{"formula": "thortveitite (Sc2Si2O7)", "sg": "C2/m", "case": "Ru substituting for Si, 1 in 8", "xc": "DFT (PBEsol)", "calculated gap between filled and empty levels [eV]": 0.981}
{"formula": "Cs2Pt2NiSe4", "sg": "Fmmm", "xc": "HSE06 hybrid DFT", "calculated widest gap near the Fermi level [eV]": 1.968, "calculated gap between filled and empty levels [eV]": 1.968}
{"formula": "ordered Hf₁.₅Zr₀.₅Co", "sg": "Pmc2₁", "case": "Co-site Rh (next to 5 Hf and 2 Zr), substitution level 1/8", "xc": "HSE06 hybrid DFT", "remark": "doubtful: it includes the strain energy of another functional's geometry", "substitution energy [eV]": -1.86}
{"formula": "BaYCuSe₃", "sg": "P2₁/m", "case": "(010) slab, 6.1 Å thin film", "xc": "vdW-DF-C09", "calculated smallest direct gap [eV]": 1.057}
{"formula": "Co₃Cu", "sg": "R-3m", "xc": "AM05", "density of states within about 0.2 eV of the Fermi level [states/eV per atom]": 1.033, "mean Fermi velocity [10⁵ m/s]": 2.933, "spin polarisation near the Fermi level [%]": -67.25, "largest spin moment on one atom [μB]": 1.632}
{"formula": "La₂Ni₇", "sg": "R-3m", "xc": "r2SCAN+rVV10", "density of states within about 0.4 eV of the Fermi level [states/eV per atom]": 0.802, "spin polarisation near the Fermi level [%]": -32.12, "largest spin moment on one atom [μB]": 0.453, "lab value": "La2Ni7 (hexagonal Ce2Ni7 type, P63/mmc): ordered moment 0.12 μB (single crystal, for Ni, magnetization)"}
{"formula": "Y₅NiAu₄", "sg": "P4/mmm", "xc": "DFT (PBEsol)", "volume [Å³ per atom]": 21.7}
{"formula": "Pd₃Cu₁₃", "sg": "Amm2", "case": "neutral Cu-on-Pd antisite defect (next to 11 Cu and 1 Pd), 32-atom cell, Pd-rich growth conditions", "xc": "r2SCAN meta-GGA", "defect formation energy [eV]": 0.48}